DFT results

Task: estimate the optB88-vdW result for NbWMoS6 (space group Cm) (-1% biaxial strain parallel to (100)).
Answer: atomic volume 19 Å^3/atom

Q: What does GGA-PBEsol give for LuHf2Zr (space group Pmm2)?
A: The atomic volume is 23 Å^3/atom.

Q: What does GGA-PBE give for Li2TaAsO6 (space group R-3)?
A: The atomic volume is 10 Å^3/atom.

Task: estimate the PET-MAD-S 1.6 (machine-learned potential) result for Ta2NbCrN4 (space group P3m1).
Answer: atomic volume 12 Å^3/atom

Task: estimate the rev-vdW-DF2 result for Zr3Te4 (space group R-3m).
Answer: atomic volume 28 Å^3/atom

Q: What does GGA-PBE give for TaNbS5 (space group Pm)?
A: The atomic volume is 25 Å^3/atom.

Task: estimate the SevenNet-0+D3(BJ) (machine-learned potential) result for Cd2HgS2Se (space group P3m1).
Answer: atomic volume 27 Å^3/atom

Task: estimate the rev-vdW-DF2 result for CdTeMoO6 (space group P-42_1m) (-4.5% biaxial strain parallel to (001)).
Answer: atomic volume 13 Å^3/atom
Experiment gives unstrained CdTeMoO6 (P-421m) a volume of 14.07 Å³/atom (293 K, diffraction).

Task: estimate the r²SCAN result for Ta2Nb2CN3 (space group I4/mmm) (at a pressure of 7.5 GPa).
Answer: atomic volume 11 Å^3/atom

Q: What does r2SCAN+rVV10 give for ordered W0.25Mo0.75O3 (space group Pm) (-1.2% biaxial strain parallel to (001))?
A: The atomic volume is 12 Å^3/atom.

Task: estimate the GGA-PBEsol result for Sc2AlAs3 (space group P-6m2).
Answer: atomic volume 20 Å^3/atom

Q: What does GGA-PBEsol give for Pt2NiAg2Cu7 (space group Pmmm) (at a pressure of 12 GPa)?
A: The atomic volume is 12 Å^3/atom.